Calculated properties

Crystal  Symmetry  Case  Functional  Remark  Maximum zone-center phonon frequency (no LO-TO splitting) [cm-1]  experimental value
rhombohedral lanthanum gallate  -  -  SevenNet-0 (machine-learned potential)  without LO-TO splitting  653  -
ordered KCl0.5Br0.5  R-3m  -  DFT (PBEsol)  without LO-TO splitting  148  -
GeCSi4N8  R3m  -  PET-OMAD-S (machine-learned potential)  without LO-TO splitting  993  -
Ni4PtFe3  R-3m  -  EAM (force field)  without LO-TO splitting  302  -
GeI4  P-43m  on the lattice of SnI4  rev-vdW-DF2  without LO-TO splitting  231  -
GaInPAs  R3m  -  DFT (PBEsol)  without LO-TO splitting  315  -
Au3NaO2  P-3m1  -  DFT (PBE)  without LO-TO splitting  523  -
ScGaN2  R-3m  -0.5% biaxial strain in the (10-10) plane  DFT (PBE)  without LO-TO splitting  625  -
CaZnSeTe  R3m  -  DFT (PBEsol)  without LO-TO splitting  203  -
CsCl-type ruthenium monosilicide  Pm-3m  -  DFT (r2SCAN)  without LO-TO splitting  234  -
Sc2SrB2O7  R32  -  MACE-MPA-0 (machine-learned potential)  without LO-TO splitting  1180  -
ordered CdSe0.5Te0.5  P-4m2  -  PBE+D4  without LO-TO splitting  171  -
CsCl-type OsHf  -  +1% biaxial strain in the (111) plane  DFT (PBE)  without LO-TO splitting  152  -
Cd3SSeTe  P3m1  -  Stillinger-Weber (force field)  without LO-TO splitting  351  -
Cs5AgTe3  P-62m  -  PET-OMat-S (machine-learned potential)  without LO-TO splitting  118  -
VBO3 (vanadium borate)  R-3c  on the lattice of CrBO3  MACE-MPA-0 (machine-learned potential)  without LO-TO splitting  1094  -
In4PAs2Sb  Cm  -  DFT (PBEsol)  without LO-TO splitting  299  -
ordered Sn0.5Si0.5O2  Cmmm  -  DFT (PBE)  without LO-TO splitting  807  -
Re3P  I-42m  -  PET-OMat-S (machine-learned potential)  without LO-TO splitting  464  -
Co4MoTi  F-43m  -  PET-OMat-S (machine-learned potential)  without LO-TO splitting  377  -
ordered GeS0.5Se0.5  Pmn2_1  -  rev-vdW-DF2  without LO-TO splitting  291  -
rutile magnesium fluoride  -  -1.5% uniaxial strain along [100]  SevenNet-0 (machine-learned potential)  without LO-TO splitting  471  unstrained MgF2 (rutile, P42/mnm): highest zone-centre phonon = 511.2 cm⁻¹ (single crystal, 300 K, Raman spectroscopy)
SnC (tin carbide)  P6_3mc  -  DFT (PBE)  without LO-TO splitting  631  -
Ni5PtPd2  Cmmm  -  EAM (force field)  without LO-TO splitting  270  -
rocksalt barium oxide  Fm-3m  at 4 GPa  rigid-ion Morse (force field)  without LO-TO splitting  307  BaO (Fm-3m) at ambient pressure: highest zone-centre phonon = 146 cm⁻¹ (infrared TO mode)
NaAsF6 (sodium hexafluoroarsenate)  Fm-3m  -  DFT (PBEsol)  doubtful; without LO-TO splitting  663  -
GaBN2  P3m1  -  MACE-MPA-0 (machine-learned potential)  without LO-TO splitting  990  -
Y2MgTe4  P-6m2  +2% biaxial strain in the (0001) plane  DFT (LDA)  without LO-TO splitting  257  -
rosiaite-type lead metaantimonate  -  -  DFT (r2SCAN)  without LO-TO splitting  659  -
Al2RuCo  P4/mmm  +3% uniaxial strain along [001], other dimensions held  DFT (PBEsol)  without LO-TO splitting  357  -
AuSrAs  P6_3/mmc  -3% biaxial strain in the (10-10) plane  vdW-DF-C09  without LO-TO splitting  197  -
CuScK2I6  Fm-3m  -  DFT (PBEsol)  without LO-TO splitting  194  -